We ran r2SCAN+SOC on orthorhombic Ga2InNSb2 in Imm2 and found that its DOS within ~0.2 eV of EF is 0.059 states/eV per atom.
We ran PET-OMat-S (machine-learned potential) on Ta2AuSi in P4/mmm and found that its lowest optical phonon frequency at Γ (imaginary shown as negative) is 76.22 cm-1.
When tetragonal Cd2SeTe in I-42d (at a pressure of 0.5 GPa) is calculated with WC, the atomic volume is 30.5 Å³ per atom.
When Sr2TeCl2 in P-3m1 is calculated with WC, the atomic volume is 31.0 Å³ per atom.
We ran GFN1-xTB (tight binding) on In3Ga2Al2As7 in I-4m2 (remark: doubtful: the cell isn't fully relaxed) and found that its atomic volume is 24.2 Å³ per atom.
When tetragonal In4NPAs2 in P-42m is calculated with PBEsol+SOC, the DOS within ~0.2 eV of EF is 0.103 states/eV per atom.
When zinc metasilicate ilmenite (at a pressure of 5 GPa) is calculated with GGA-PBEsol, the atomic volume is 8.8 Å³ per atom. Experiment gives ZnSiO3 (C2/c) at ambient pressure a volume of 11.05 Å³/atom (diffraction).
We ran AM05 on orthorhombic Hf3TiCN3 in Pmmm and found that its DOS within ~0.2 eV of EF is 0.364 states/eV per atom.
We ran HSE12 on rhombohedral Sn3Ge2SiN8 in R3m and found that its theoretical Eg^dir is 2.353 eV.
When WMoPtAl in F-43m (on the lattice of WMoNiAl) is calculated with r2SCAN meta-GGA, the lowest optical phonon frequency at Γ (imaginary shown as negative) is 159.0 cm-1.
When tetragonal Bi2O2Te (bismuth oxytelluride) in I4/mmm ((110) plane strained biaxially by -1.6%) is calculated with MACE-MPA-0 (machine-learned potential), the ΔE vs. the undeformed cell is 5.437 meV/atom and the avg. in-plane stress (+ = tension) is -2.703 GPa.
When AgCo2BO4 in I-42m is calculated with PET-OMat-S (machine-learned potential) (remark: not the ground state), the Hill shear modulus is 45.24 GPa, the Hill-averaged Young's modulus is 122.7 GPa, the elastic tensor component C11 is 218.6 GPa, the elastic tensor component C12 is 135.2 GPa, the elastic tensor component C13 is 121.8 GPa and the elastic tensor component C33 is 142.2 GPa.